Calculated properties

compound & symmetry & system & functional & volume [Å³ per atom] & measured \\
\hline
Sr₄Cl₃FAt₄ & I4̄2m, No. 121 & - & PET-MAD-S 1.6+D3(BJ) (machine-learned potential) & 32.0 & - \\
InGa₄AlN₆ & P3m1, No. 156 & - & GFN1-xTB (tight binding) & 13.5 & - \\
Sr₂BiCl & R3̄m, No. 166 & - & BEEF-vdW & 37.6 & - \\
TaRh₂Zn & I4/mmm, No. 139 & - & HSE06 & 14.5 & - \\
SrZnSn & P6₃/mmc, No. 194 & - & PBEsol & 27.1 & - \\
Hf₂CdC & R3̄m, No. 166 & - & SCAN+rVV10 & 16.9 & - \\
LaCu4Pd & F-43m & - & r2SCAN & 15.4 & - \\
Y₂ZrScP₂ & Immm, No. 71 & (001) biaxial strain, ε = +0.8% & WC & 20.5 & - \\
Be3ZnCd2S4Se2 & P1 & - & PBEsol & 18.8 & - \\
YRu₂GaSi & I4mm, No. 107 & - & MACE-MPA-0 (machine-learned potential) & 17.7 & - \\
BaGa₂Te₄ & P4/nbm, No. 125 & - & PBEsol & 33.7 & - \\
AgZnGa6 & P4/mmm & - & r2SCAN & 17.2 & - \\
HfSnSe₂Te₂ & C2/m, No. 12 & - & HSE06+D3(BJ) & 26.3 & - \\
NaTbO₂ & I4₁/amd, No. 141 & (001) biaxial strain, ε = +1% & PET-OMat-S (machine-learned potential) & 14.2 & - \\
Ir & R3̄m, No. 166 & - & MEAM (force field) & 14.2 & Ir (Fm-3m): volume = 14.15 Å³/atom (diffraction) \\
ordered CaSe₀.₁₂₅S₀.₁₂₅Te₀.₇₅ & Pmm2, No. 25 & - & PET-MAD-S 1.6 (machine-learned potential) & 37.4 & - \\
OsAu₅ & Cmmm, No. 65 & - & MACE-MPA-0 (machine-learned potential) & 17.4 & - \\
B2 PdCu & Pm3̄m, No. 221 & - & vdW-DF3-opt2 & 13.3 & volume = 13.34 Å³/atom (diffraction) \\
CoIr₃Sb₄Te₄ & R3, No. 146 & (0001) biaxial strain, ε = +1.2% & SCAN+rVV10 & 21.5 & - \\
Cu₃NbSe₃Te & R3m, No. 160 & - & PBEsol & 22.6 & - \\
LaGaAl & P6̄m2, No. 187 & - & vdW-DF3-opt1 & 24.0 & - \\
NaLiSe & P4₂/mmc, No. 131 & - & SCAN+rVV10 & 22.1 & - \\
beta-cristobalite-type GeO₂ & I4̄2d, No. 122 & +2.4% strain applied along the [001] axis & HSE06 & 16.6 & unstrained GeO2 (P42/mnm): volume = 9.20 Å³/atom (diffraction) \\
Y2PtAl3 & R-3m & - & MACE-MPA-0 (machine-learned potential) & 19.5 & - \\